Computed values

revPBE+D3 gives HgBa2S5 (Pnma) an a-axis length of 12.163 Å, a lattice parameter b of 8.521 Å and a c-axis lattice parameter of 8.274 Å. In experiments on it, a = 12.19, b = 8.677, c = 8.371 Å (293 K, diffraction, on the paper's own axes).
OFR2 predicts that Rh3Th (Pm-3m) has an a-axis length of 4.080 Å. When it is measured, a = 4.148 Å (L1_2).
PBE+U gives MnSO4 (Cmcm) an a-axis length of 5.331 Å, a lattice parameter b of 8.244 Å and a c-axis lattice parameter of 7.007 Å. As measured, it has a = 5.267, b = 8.046, c = 6.848 Å (diffraction, on the paper's own axes).
HSEsol gives GaTiCo2 (Fm-3m) an a-axis length of 5.809 Å. Experiment gives GaTiCo2 (Fm-3m) a = 5.848 Å (diffraction).
DFT (r2SCAN) gives orthorhombic Ag2SO4 (Fddd) an a-axis length of 5.567 Å, a lattice parameter b of 11.027 Å and a c-axis lattice parameter of 12.489 Å. Experiment gives it a = 5.82 Å (oF56, on the paper's own axes).
DFT (r2SCAN) predicts that L12 Rh3Sc has an a-axis length of 3.900 Å. As measured, Rh3Sc (Pm-3m) has a = 3.903 Å (polycrystal).
revTPSS gives CuAs2O4 (P42/mbc) an a-axis length of 8.770 Å and a c-axis lattice parameter of 5.558 Å. In the lab, it shows a = 8.592, c = 5.573 Å (trippkeite).
MS2 predicts that MnP-type PdGe has an a-axis length of 5.743 Å, a lattice parameter b of 3.535 Å and a c-axis lattice parameter of 6.205 Å. In experiments on PdGe (Pnma), a = 5.8, b = 3.5 Å (powder, X-ray diffraction, on the paper's own axes).
r2SCAN+D4 gives chrysoberyl (Al2BeO4) an a-axis length of 9.378 Å, a lattice parameter b of 5.459 Å and a c-axis lattice parameter of 4.412 Å. In experiments on it, a = 9.396, b = 5.471, c = 4.424 Å (298 K, diffraction, on the paper's own axes).
B3LYP gives Fe2As (P4/nmm) an a-axis length of 3.963 Å and a c-axis lattice parameter of 5.808 Å. In the lab, it shows a = 3.627, c = 5.973 Å (Cu2Sb type).
BLYP predicts that spinel Cr2FeS4 (Fd-3m) has an a-axis length of 10.105 Å. Experiment gives it a = 9.989 Å (spinel).
AM05 gives Bi2Ca (Cmcm) an a-axis length of 4.728 Å, a lattice parameter b of 16.855 Å and a c-axis lattice parameter of 4.514 Å. Experimentally, Bi2Ca (Cmcm) has a = 4.721, c = 4.619 Å (ZrSi2-type orthorhombic, 273 K, Cmcm setting, powder X-ray diffraction, on the paper's own axes).
r2SCAN+rVV10 gives rhombohedral FeBiO3 an a-axis length of 5.559 Å and a c-axis lattice parameter of 13.735 Å. Experimentally, it has a = 5.58, c = 13.9 Å (rhombohedral R3c perovskite, 298 K, hexagonal axes).
r2SCAN-L predicts that klockmannite CuSe has an a-axis length of 4.011 Å and a c-axis lattice parameter of 17.434 Å. In the lab, it shows a = 3.94, c = 17.26 Å (hexagonal).
DFT-PBE gives zinc-blende MgS an a-axis length of 5.700 Å. Experiment gives it a = 5.62 Å (zincblende).
r2SCAN+rVV10 predicts that fluorite-type CoSi2 (Fm-3m) has an a-axis length of 5.307 Å. When CoSi2 (Fm-3m) is measured, a = 5.36 Å (fluorite, 298 K).
OFR2 predicts that Fe2MnSi (Fm-3m) has an a-axis length of 5.538 Å. Measurements on it find a = 5.663 Å (L21, 298 K).
vdW-DF-cx predicts that ZnTe has an a-axis length of 6.096 Å. Experiment gives it a = 6.103 Å (cubic).
DFT-PBEsol gives K3SmGa3B12S12I (P6322) an a-axis length of 12.935 Å and a c-axis lattice parameter of 9.156 Å. As measured, it has a = 12.921, c = 9.318 Å (293 K, diffraction).
DFT (r2SCAN) predicts that CrAg2O4 (Pnma) has an a-axis length of 10.028 Å, a lattice parameter b of 6.942 Å and a c-axis lattice parameter of 5.510 Å. In the lab, it shows a = 10.065, b = 7.013, c = 5.538 Å (powder X-ray diffraction, on the paper's own axes).
HSE06+D3 predicts that fcc Pb has an a-axis length of 4.861 Å. As measured, it has a = 4.95 Å (298 K, bulk).
vdW-DF2 gives CsCl-type GaRu an a-axis length of 3.115 Å. In experiments on it, a = 3.01 Å (CsCl type).
HSEsol predicts that Zr2Nd2O7 (Fd-3m) has an a-axis length of 10.607 Å. Experimentally, it has a = 10.674 Å (pyrochlore, 290 K, synchrotron powder XRD).
LAK gives Cs2SnP2Se6 (P21/c) (remark: it relaxed far from the starting structure) an a-axis length of 10.299 Å, a lattice parameter b of 12.799 Å, a c-axis lattice parameter of 11.780 Å and a unit-cell angle β of 94.01 deg.